Calculations on hexagonal LaAuSn (P63mc, No. 186) with r2SCAN yield an exothermicity of the N2 uptake reaction of 1.34 eV per molecule and a relative mass taken up as N2 in the first step of 1.5 %.
With r²SCAN+rVV10, we obtain for monoclinic Co2NiCu3As3 (C2/m, No. 12) a density ρ of 8.64 g/cc, a formation energy ΔE_cp relative to the most competing phases of 33 meV/atom, a cohesive energy of the solid of 4.20 eV per atom and a DOS at the Fermi level of 0.37 per eV per atom.
With r2SCAN, we obtain for monoclinic SrScSiBO6 (P21/c, No. 14) an E_form of -3.22 eV per atom.
With r2SCAN, we obtain for TaMoFe4GaGe (P4/mmm) a largest site-resolved magnetic moment of 1.97 Bohr magnetons, a saturation magnetization of 0.00 T, an unsigned degree of spin polarisation at E_F of 0.00 % and a ferromagnetic stabilization energy relative to the lowest competing magnetic order of -211 meV per magnetic atom.
With r2SCAN, we obtain for orthorhombic CaScVO4 (Pnma, No. 62) a calculated band gap of 0.79 eV.
With r2SCAN, we obtain for rhombohedral HfFeCu2 (R3m, No. 160) (remark: the magnetic order is undecided) a total magnetic moment per atom of 0.00 μ_B/atom.
Calculations on tetragonal NiMoO4 (I41md, No. 109) with r²SCAN+U yield a largest site-resolved magnetic moment of 1.67 Bohr magnetons, a saturation magnetization of 0.36 T and a ferromagnetic stabilization energy relative to the lowest competing magnetic order of 1.3 meV per magnetic atom. In the lab, NiMoO4 (C2/m) shows an ordered moment of 1.45 μB (for Ni, 1.5 K, neutron powder diffraction).
With an optimally tuned hybrid (PBE-based, with a spin-orbit correction), we obtain for Tl2TiO5 (Pnma) a calculated optimally tuned hybrid-functional separation between the lowest direct gap and the fundamental gap of 0.00 eV.
With r²SCAN+U+rVV10, we obtain for triclinic CuFeO(OH)2F (P-1, No. 2) a total magnetic moment per atom of 0.00 μ_B/atom.
With r2SCAN, we obtain for MnV11N6H2 (Pm) a largest site-resolved magnetic moment of 2.85 Bohr magnetons, a saturation magnetization of 0.20 T, an unsigned degree of spin polarisation at E_F of 4 % and a ferromagnetic stabilization energy relative to the lowest competing magnetic order of 4 meV per magnetic atom.
Calculations on tetragonal LiCu3Al4Te8 (P-4, No. 81) (light: 520, lifetime: 1, gap: HSE06, bands: semilocal, shift: -0.05) with HSE06, with r²SCAN's spin-orbit correction and a shift set by hand (remark: with an input set by hand) yield a calculated bandgap of the PV cell absorber of 2.16 eV.
With r2SCAN, we obtain for Mn2IrPd2Zn (P4/mmm) a cell volume per atom of 14.1 Å^3/atom.
Calculations on orthorhombic Fe9Ga7 (Cmmm, No. 65) with r2SCAN yield an E_form of -0.07 eV per atom.
With r2SCAN, we obtain for orthorhombic Sc2TiMn3Si3 (Amm2, No. 38) a K_0 of 100 GPa.
With r²SCAN+rVV10, we obtain for rhombohedral Fe2NiPdAl4 (R-3m, No. 166) a cell volume per atom of 12.5 Å^3/atom.
Calculations on La3As4 (P2/c) with r²SCAN+rVV10 yield a density ρ of 6.03 g/cc, a formation energy ΔE_cp relative to the most competing phases of 34 meV/atom, a cohesive energy of the solid of 5.11 eV per atom and a DOS at the Fermi level of 0.04 per eV per atom.